DFT results

1. Fe3Ni [P4/mmm]: r2SCAN formation enthalpy 0.0 eV/atom
2. PrCuGe2 [Cmcm], (131) facet: r2SCAN work function φ 3.9 eV
3. PrRuGe [P4/nmm], (001) facet: r2SCAN surface energy σ 0.5 J/m^2
4. Zn2TiO4 [P4_322]: r2SCAN compression modulus 179 GPa; vs lab value: Zn2TiO4 (alloy, Fd-3m): bulk modulus 162 GPa (synchrotron XRD in a diamond-anvil cell)
5. Mn6Co5Ge [Cmmm]: r2SCAN energy liberated on incorporation of N2 2.01 eV per molecule, first-step N2 uptake by mass 4.7 %
6. BiNb2O6 [C2/m]: r2SCAN maximum magnetic moment on an individual atom 0.19 μ_B, saturation magnetisation μ_0M_s 0.00 T, absolute value of the spin polarization at EF 0.00 %, energetic preference for ferromagnetism over the lowest-lying alternative ordering -7 meV per magnetic atom
7. MgMnTe2 [P-4m2]: r2SCAN formation enthalpy -0.8 eV/atom
8. zinc-blende ZnS [F-43m]: HSEsol calculated VBM–CBM gap 3.3 eV; vs lab value: band gap 3.66 eV (β)
9. Ag2MgGeO4 [Pc], (110) facet: r2SCAN surface energy σ 0.8 J/m^2
10. SrLaZnRuO6 [P2_1]: r2SCAN crystal density 6.55 g/cm³, energy relative to competing phases -16 meV per atom, E_coh 5.45 eV/atom
11. GdCuO2 [R-3m]: r2SCAN cell volume per atom 16 Å³/atom
12. monoclinic FeNbO4 [P2/c]: r2SCAN maximum magnetic moment on an individual atom 3.88 μ_B, saturation magnetisation μ_0M_s 0.00 T, energetic preference for ferromagnetism over the lowest-lying alternative ordering -29 meV per magnetic atom
13. OsSn [P2_13]: r2SCAN crystal density 14.74 g/cm³, energy relative to competing phases 457 meV per atom, E_coh 5.23 eV/atom
14. Fe3Al2Si4 [Cmcm]: PBEsol+DMFT at 600 K with a fixed double counting, paramagnetic band gap of the paramagnetic state from DMFT 0.0 eV, mass enhancement m*/m from DFT+DMFT 1.26, linear specific-heat coefficient γ (DMFT, per f.u.) 8.4 mJ/(mol K²), DMFT instantaneous local magnetic moment 1.621 μ_B, DMFT persistent local moment 0.13 μ_B
15. TiV3 [Fm-3m], no spin: r2SCAN formation enthalpy 0.1 eV/atom
16. FeTiO3 [Cc]: r2SCAN+U compression modulus 178 GPa; vs lab value: FeTiO3 (R-3): bulk modulus 177 GPa (high-pressure X-ray diffraction)
17. chalcopyrite AgAlTe2: r2SCAN crystal density 5.27 g/cm³, energy relative to competing phases -46 meV per atom, E_coh 3.19 eV/atom
18. HfZrO4 [P2_1/c]: HSE06 calculated VBM–CBM gap 5.4 eV
19. Cs4InI5 [I4]: the RPA on a reaction (on r2SCAN's orbitals) ΔE_rxn for release of solid I at the RPA level 0.75 eV per I atom
20. AuInO2 [P63/mmc]: derived from the RPA on the volume (on r2SCAN's orbitals) density (RPA) 9.687 g/cm³
21. MgCoGa [Cmcm], (021) surface: r2SCAN surface energy σ 1.4 J/m^2
22. alacranite (As8S9): G0W0 from r2SCAN (with r2SCAN's spin-orbit coupling added) calculated minimum direct band gap (G0W0+SOC) 2.84 eV, calculated ΔEg (direct minus fundamental, SOC-corrected G0W0) 0.00 eV
23. Zr5Sn3Si [P63/mcm]: r2SCAN crystal density 7.28 g/cm³, energy relative to competing phases -49 meV per atom, E_coh 5.52 eV/atom, DOS at EF 0.52 per eV per atom
24. MnAl3 [P4_2/mnm], (101) facet: r2SCAN surface energy σ 1.5 J/m^2
25. Li2Mg3Si2 [R-3m], (01-12) facet: r2SCAN work function φ 2.9 eV
26. Gd3YO6 [Ia-3]: HSE06 calculated smallest valence-to-conduction band separation at the same k-point 5.33 eV, crystal density 7.02 g/cm³, energy relative to competing phases 0 meV per atom
27. Hg2Cd2ZnTe5 [C2], start: r²SCAN: derived from DFT (r2SCAN) r²SCAN bandgap before the G₀W₀ correction 0.61 eV
28. Ni5O6 [C2/m], (10-1) facet: r2SCAN ionization potential 5.3 eV
29. ScTi4N5 [R-3m]: r2SCAN formation enthalpy -2.0 eV/atom
30. Sr2TiRuO6 [P4/mmm], (110) facet: r2SCAN surface energy σ 1.4 J/m^2
31. Ba4FeNbO8 [P2_1/c], (10-2) facet: r2SCAN surface energy σ 0.8 J/m^2
32. Sr2Al2SiO7 [P2_1]: HSE06 calculated VBM–CBM gap 6.0 eV; vs lab value: Sr2Al2SiO7 (tetragonal, P-421m): optical gap 5.72 eV (powder, host absorption edge, undoped, diffuse reflectance)